Calculated properties

(100)-oriented HfTiN surface [Pmn2₁, orthorhombic], 4.7 Å thick layer
functional: PBE+rVV10L
work function: 3.58 eV

(110)-oriented zinc-blende gallium monophosphide surface [F4̄3m, cubic], 7.7 Å thick layer
functional: PBE+D4
ionization energy: 5.31 eV
expt.: ionisation energy 5.98 eV (single crystal, (110) face, 1x1 surface)

Sc3InN4 [P2/c], Al substituting for In, 1 in 4
functional: r2SCAN meta-GGA
lattice constant a: 5.519 Å
lattice constant b: 6.393 Å
lattice constant c: 5.541 Å
mean distance from the doped site to its 6 nearest neighbours: 2.194 Å
change in volume per atom: -2.121 %

ZnPb₃O₄ [P4mm, tetragonal], indium-on-lead substitution (site 3 of 3), 8.33% In substitution
functional: PBE+D3(BJ)
lattice constant a: 4.014 Å
lattice constant c: 9.049 Å
mean distance from the doped site to its 4 nearest neighbours: 2.208 Å
change in volume per atom: -0.757 %

(110)-oriented CoCu₃ surface [Pmmm, orthorhombic], 4.1 Å thick layer
functional: GGA-PBEsol
work function: 4.94 eV

(110)-oriented rutile-type silicon(IV) oxide surface, 11.9 Å thick layer
functional: GGA-PBEsol
surface energy: 1.35 J/m2
expt.: SiO2 (amorphous): mean surface energy 0.259 J/m² (296 K, surface enthalpy, dried precipitated silica gel, heat of solution calorimetry)

CrVO4-type indium orthovanadate
functional: GGA-PBEsol
lattice constant a: 5.735 Å
lattice constant b: 8.551 Å
lattice constant c: 6.650 Å
density: 4.679 g/cm³
mean distance to the nearest neighbour: 1.776 Å
mean distance from V to its 4 nearest neighbours: 1.716 Å
expt.: a = 5.733, b = 8.501, c = 6.559 Å (powder XRD, on the paper's own axes); InVO4 (phase not stated): density 4.61 g/cm³ (crystalline phase)

NaLiTaNbO₆ [R3, rhombohedral]
functional: r2SCAN meta-GGA
hole mass (harmonic mean over directions): 2.361 m_e
energy of mixing from Li2TaNbO6 and Na2TaNbO6 in the R3 structure: 17.71 meV/atom

AlGaP₂ [P4̄m2, tetragonal]
functional: GFN1-xTB (tight binding)
volume: 21.9 Å³/atom

Sc₂Se₂Te [R3̄m, rhombohedral], sheet, 3 monolayers
functional: rVV10
ionization energy: 5.76 eV

(110)-oriented gamma-copper monobromide surface [F4̄3m, cubic], 15.8 Å thick layer
functional: revPBE+U
remark: doubtful: the cells may differ in a second way, such as a distortion that only some of them made, so their differences needn't come from the stated change
theoretical band gap: 1.54 eV
expt.: bulk CuBr (F-43m): band gap 3.0 eV

LaSn4 [Cmcm]
functional: GGA-PBE
density of states within about 0.4 eV of the Fermi level: 0.544 states/eV per atom